Crystal & Symmetry & System & Theory & Remark & Result & experiment \\
\hline
BeZnSeTe & P3m1 & under biaxial strain of -0.5% in the (0001) plane & DFT (PBEsol) & - & elastic stiffness c33 140.8 GPa; elastic stiffness c44 27.19 GPa; elastic strain energy 0.732 meV atom⁻¹; mean biaxial stress (tension positive) -0.742 GPa; polycrystalline Poisson's ratio ν (Hill average) 0.277; aggregate compressional wave velocity V$_{P}$ 4.566 km s⁻¹ & - \\
PbCdSe$_{2}$ & R$\bar{3}$m & - & DFT (PBEsol) & doubtful: the gap is so narrow that the bands may be inverted & electron effective mass m* 0.19 m0 & - \\
D022 TiAl3 & I4/mmm & - & rVV10 & - & N(E) within ~0.2 eV of E$_{F}$ 0.438 states/eV per atom; Fermi-surface average of v$_{F}$ 4.604 10⁵ m/s & - \\
CrC$_{2}$ & P6$_{2}$22 & - & SevenNet-l3i5 (machine-learned potential) & doubtful: it relaxed to a cell whose proportions differ from the given one's by over 8% & mean atomic volume 7.8 Å³ per atom & - \\
RuO$_{2}$ (ruthenium dioxide) & P4$_{2}$/mnm & - & DFT (PBE) & - & N(E) within ~0.2 eV of E$_{F}$ 0.585 states/eV per atom & - \\
ZrIr$_{3}$ & P6$_{3}$/mmc & - & PET-OMat-S (machine-learned potential) & - & mean atomic volume 15.8 Å³ per atom & ZrIr3 (Pm-3m): volume = 15.33 Å³/atom (diffraction) \\
cooperite (platinum(II) sulfide) & - & uniaxial strain ∥ [001]: +0.5% & DFT (PBEsol) & - & modulus of rigidity (Hill average) 34.25 GPa; VRH-averaged elastic modulus E 95.45 GPa; elastic stiffness c11 210.7 GPa; elastic stiffness c12 66.12 GPa; elastic stiffness c13 139.4 GPa & - \\
CuAl$_{5}$ & P2/m & cell parameters taken from AgAl$_{5}$ & DFT (PBEsol) & - & N(E) within ~0.2 eV of E$_{F}$ 0.386 states/eV per atom; intraband plasma frequency ω$_{p}$ (isotropic average) 9.319 eV; bulk resistivity × MFP, directional mean 7.062 10⁻¹⁶ Ω m² & - \\
AlB$_{2}$N$_{2}$P & P3m1 & - & r2SCAN meta-GGA & - & mean atomic volume 9.6 Å³ per atom & - \\
OsTe2 & Pa-3 & - & DFT (PBE) & doubtful & N(E) within ~0.4 eV of E$_{F}$ 0.106 states/eV per atom & - \\
Ca$_{3}$Bi$_{2}$ (calcium bismuthide) & P$\bar{3}$m1 & - & DFT (PBEsol) & - & bulk modulus B 33 GPa & - \\
geikielite (MgTiO3) & R-3 & - & DFT (PBEsol) & doubtful & hole eff. mass (directional harmonic avg.) 2.228 m0 & - \\
Al (aluminum) & Fmmm & - & DFT (PBEsol) & - & N(E) within ~0.4 eV of E$_{F}$ 0.390 states/eV per atom; highest Gamma-point phonon wavenumber of the calculated cell 348.1 cm^-1 & - \\
3C-silicon carbide & - & uniaxial strain ∥ [111]: +3% & DFT (PBEsol) & - & bulk modulus B 201 GPa & unstrained SiC (zinc-blende (B3, 3C), F-43m): bulk modulus = 221 GPa (powder, 300 K, in situ synchrotron XRD) \\
cuprite cuprous oxide & - & under biaxial strain of +0.5% in the (001) plane & DFT-LDA & - & calculated bandgap energy 0.56 eV & unstrained Cu2O (Pn-3m): band gap = 2.17 eV (0 K) \\
SrAl$_{2}$Ge$_{2}$ & P$\bar{3}$m1 & - & DFT (PBEsol) & doubtful & room-temperature resistivity 69.2 μΩ cm & - \\